DFT-r2SCAN gives ordered Sn0.5Ge0.5 (space group I2_12_12_1) (remark: without LO-TO splitting) a highest phonon wavenumber at q = 0 (without LO–TO splitting) of 247 cm^-1.
PET-MAD-S 1.6 (machine-learned potential) gives WC-type molybdenum mononitride (space group P-6m2) (+2.25% shear strain between [1-100] and [11-20]) (remark: without LO-TO splitting) a highest phonon wavenumber at q = 0 (without LO–TO splitting) of 405 cm^-1.
DFT-PBEsol predicts that LiLuNiSn (space group F-43m) (remark: without LO-TO splitting) has a highest phonon wavenumber at q = 0 (without LO–TO splitting) of 392 cm^-1.
PET-OMat-S (machine-learned potential) predicts that ZrTiSi (space group I4/mmm) (+2.4% biaxial strain in the (001) plane, other dimensions held) (remark: without LO-TO splitting) has a highest phonon wavenumber at q = 0 (without LO–TO splitting) of 308 cm^-1.
DFT-HSE06 gives Ga2Si2O7 (space group Fd-3m) (remark: without LO-TO splitting) a highest phonon wavenumber at q = 0 (without LO–TO splitting) of 963 cm^-1.
DFT (LDA) gives ordered Cd0.5Hg0.5Se (space group R3m) (remark: without LO-TO splitting) a highest phonon wavenumber at q = 0 (without LO–TO splitting) of 194 cm^-1.
DFT-PBEsol predicts that MgAs2 (space group I4_122) (remark: without LO-TO splitting) has a highest phonon wavenumber at q = 0 (without LO–TO splitting) of 296 cm^-1.
DFT-PBEsol predicts that LaCdAsO (space group P4/nmm) (on the lattice of LaZnAsO) (remark: without LO-TO splitting) has a highest phonon wavenumber at q = 0 (without LO–TO splitting) of 430 cm^-1.
optPBE-vdW gives AgIr7 (space group P4/mmm) (-1.5% biaxial strain in the (110) plane) (remark: without LO-TO splitting) a highest phonon wavenumber at q = 0 (without LO–TO splitting) of 205 cm^-1.
DFT-HSE06 gives Hg2MgZn3S6 (space group Cm) (+4.5% shear strain between [001] and [010]) (remark: without LO-TO splitting) a highest phonon wavenumber at q = 0 (without LO–TO splitting) of 357 cm^-1.
DFT-PBEsol predicts that Sc3GaO (space group Pm-3m) (remark: without LO-TO splitting) has a highest phonon wavenumber at q = 0 (without LO–TO splitting) of 532 cm^-1.
rev-vdW-DF2 gives 2H-WSe2 (space group P63/mmc) (at 1 GPa) (remark: without LO-TO splitting) a highest phonon wavenumber at q = 0 (without LO–TO splitting) of 302 cm^-1. When WSe2 (P63/mmc) at ambient pressure is measured, the highest zone-centre phonon is 310 cm⁻¹ (resonant Raman scattering).